First-principles data

Crystal & Symmetry & Case & measured & Method & Remark & Result \\
\hline
rhombohedral MgPbSe$_2$ & R3m, rhombohedral & (11$\bar{2}$0) surface plane, 6.0 Å film & - & MACE-MPA-0 (machine-learned potential) & - & specific surface energy 0.3 J m-2 \\
benitoite-type BaSi$_4$O$_9$ & - & substitutional H on the O site (HO) (3-fold site), 1 in 18 & - & r2SCAN meta-GGA & - & net μ$_{spin}$ per cell 1 μ_B; highest spin moment of any atom 0.075 μ_B \\
hexagonal Cs$_2$NaAs & P6$_3$/mmc, hexagonal & - & - & HSEsol & - & harmonic mean of the directional hole effective masses 2.405 mₑ \\
monoclinic Rb$_2$MoO$_2$S$_2$ & C2/c, monoclinic & (001) surface plane, 8.4 Å film & - & HSE06 hybrid DFT & - & electron affinity 2.8 eV \\
monoclinic MgSn$_2$ZnO$_4$ & Pm, monoclinic & neutral vacant O site (VO) (site 1 of 4), 32-atom cell, from the pure elements & - & HSE06+D3(BJ) & doubtful: it includes the strain energy of another functional's geometry & formation energy E$_f$ 4.3 eV \\
monoclinic LaTl$_5$Te$_4$ & C2/m, monoclinic & (100) surface plane, 9.9 Å film & - & DFT (PBEsol) & - & computed minimum direct energy gap 1.278 eV \\
monoclinic ordered WS$_{1.5}$Te$_{0.5}$ & P2/m, monoclinic & atomically thin sheet, 1 layer & - & rVV10 & doubtful & electron affinity 3.5 eV \\
NbW3Mo6 & P21/m & - & - & SevenNet-l3i5 (machine-learned potential) & - & compression modulus 260 GPa \\
monoclinic C$_3$Sn$_3$Si$_2$ & Cm, monoclinic & - & - & DFT (PBEsol) & - & harmonic mean of the directional hole effective masses 0.276 mₑ \\
orthorhombic In$_4$Ga$_2$PAs$_5$ & Pmm2, orthorhombic & substitutional Ge on the As site (GeAs) (site 3 of 5), 1 in 10 & - & r2SCAN meta-GGA & - & cell parameter a 4.143 Å; lattice constant b 4.155 Å; unit cell dimension c 18.16 Å; mean dopant-site bond length (CN = 4) 2.616 Å; change in cell volume per atom 0.071 % \\
orthorhombic antiperovskite Ba$_3$SiO & - & neutral vacant Si site (VSi), 40-atom cell & - & r2SCAN meta-GGA & - & mean radial shift ⟨Δr⟩ of the defect's first neighbours (negative if inward) 0.054 Å; displacement d$_{max}$ of the most displaced host atom 0.199 Å \\
orthorhombic PtBi$_2$ & Pnnm, orthorhombic & (110) surface plane, 8.6 Å film & bulk PtBi2 (Pa-3): band gap = 0 eV (a metal, no gap) & HISS+SOC & - & computed VBM–CBM gap 0.0 eV \\